{"formula": "ScCoGa", "sg": "#189", "xc": "r²SCAN", "bulk modulus [GPa]": 103}
{"formula": "Sc2Pt3Si2", "sg": "#55", "xc": "r²SCAN", "volume [Å³/atom]": 16.0, "experimental value": "volume = 15.87 Å³/atom (298 K, diffraction)"}
{"formula": "Ni4Pd5Cu", "sg": "P4/mmm", "xc": "LDA", "remark": "the magnetic order is undecided", "net moment [μB/atom]": 0.36}
{"formula": "Cu3O4", "sg": "#141", "xc": "r2SCAN+U", "net moment [μB/atom]": 0.43}
{"formula": "Zn2ScAlSe5 (11-20) surface", "sg": "#160", "xc": "r2SCAN+rVV10", "surface energy [J/m2]": 0.68}
{"formula": "Cs5AuSn4", "sg": "#148", "xc": "r2SCANh", "net moment [μB/atom]": 0.00}
{"formula": "Y2Rh2Hg3Zn5", "sg": "#6", "xc": "r²SCAN", "density [g/cm³]": 10.36, "cohesive energy [eV/atom]": 2.76, "states at Fermi level [per eV per atom]": 0.039}
{"formula": "Pt2SnSe2", "sg": "#194", "case": "treated as non-magnetic", "xc": "r2SCAN+rVV10", "volume [Å³/atom]": 20.3}
{"formula": "MnCoNi2Ge2", "sg": "#51", "xc": "r²SCAN", "volume [Å³/atom]": 12.1}
{"formula": "Ba2GaSbO6", "sg": "Fm-3m", "xc": "r²SCAN", "volume [Å³/atom]": 13.1}
{"formula": "YIF8", "sg": "#119", "xc": "r2SCAN+rVV10", "energy of formation [eV/atom]": -2.69}
{"formula": "ScV2Re3C4 (10-10) surface", "sg": "#194", "xc": "r²SCAN", "work function [eV]": 4.33}
{"formula": "CaSi2P2O2", "sg": "#43", "xc": "r²SCAN", "net moment [μB/atom]": 0.00}
{"formula": "BaHg3Sc2Ru2O12", "sg": "Pn-3", "xc": "r2SCAN+rVV10, by a search for non-collinear orders", "net moment with spins free to turn [μB per formula unit]": 0.00}
{"formula": "BaMgVF6", "sg": "#15", "xc": "r2SCAN+U", "largest atomic moment [μB]": 2.22, "magnetisation [T]": 0.00, "lead of parallel spins over the best other order [meV per magnetic atom]": -16}
{"formula": "WTc2Co9", "sg": "P-3m1", "case": "no spin", "xc": "r²SCAN", "volume [Å³/atom]": 11.1}